Simulation summary

r²SCAN run on rock-salt lithium iodide, P = 3 GPa finished: melting point = 1266 K; vs experiment: LiI (Fm-3m) at ambient pressure: melting point = 742 K (evaluated literature value)
r²SCAN run on rock-salt rubidium bromide in Fm-3m finished: melting point = 842.4 K; vs experiment: melting point = 680 °C, or 953 K (B1)
r²SCAN run on cobalt monoboride in Pnma finished: melting point = 1878 K; vs experiment: melting point = 1733 K
r²SCAN run on FeSi-type RuGe finished: melting point = 1506 K; vs experiment: melting point = 1778 K (differential thermal analysis)